According to v2-sregTM, Co1 Mo1 (space group Pmma, orthorhombic) has a density of states within about 0.2 eV of the Fermi level of 0.897 states/eV per atom and a mean Fermi velocity of 3.922 10⁵ m/s. According to SevenNet-l3i5 (machine-learned potential), lanthanum orthophosphate (space group I4<sub>1</sub>/a, tetragonal) has a volume of 12.6 Å³ per atom. Measurements on LaPO4 (P21/c) find a volume of 12.74 Å³/atom (diffraction). According to PET-OMat-S (machine-learned potential), Nb1 Si2 Ti2 (space group P4/mbm, tetragonal) (+3% [110] uniaxial strain) has a volume of 15.8 Å³ per atom. According to HISS, Ba1 Cd1 H1 P1 (space group P6<sub>3</sub>mc, hexagonal) (with the lattice vectors of BaCaPH) has a theoretical band gap of 1.65 eV. At the PET-OMAD-S+D3(BJ) (machine-learned potential) level, Tl3Ga3SeS2Te3 (space group P1) (at 2 GPa) shows a lowest optical phonon at the zone centre (negative if imaginary) of 25.26 cm⁻¹. According to r2SCAN, As1 C2 Hf4 Si1 (space group P-6m2, hexagonal) has a volume of 15.7 Å³ per atom. According to MACE-MPA-0 (machine-learned potential), Ni1 Pd1 Zr4 (space group I422, tetragonal) has a formation energy of -0.38 eV per atom. According to r2SCAN, As4 B1 Ga2 In1 (space group Pmm2, orthorhombic) has a density of 5.427 g/cm³, a mean distance to the nearest neighbour of 2.372 Å, a lattice constant a of 3.889 Å, a lattice constant b of 3.889 Å, a lattice constant c of 11.43 Å and a mean distance from the B site to its 4 nearest neighbours of 2.238 Å. According to r2SCAN, Li2GeI4 (space group C2/m) (on the lattice of Li2SnI4) (remark: without LO-TO splitting) has a highest zone-center phonon of 283 cm⁻¹. At the r2SCAN+SOC level, Ir1 Ru7 (space group Fm-3m, cubic) shows a volume of 13.6 Å³ per atom. According to r2SCAN, Al1 As3 Ga1 In1 (space group P3m1, trigonal) (+1.5% [0001] uniaxial strain) has a mean transverse strain of -0.300 %. According to PET-OMat-S (machine-learned potential), Cd3 Mg2 S2 Se3 (space group Cm, monoclinic) has a transverse speed of sound in a polycrystal of 1.979 km/s and an elastic Debye temperature of 220.5 K.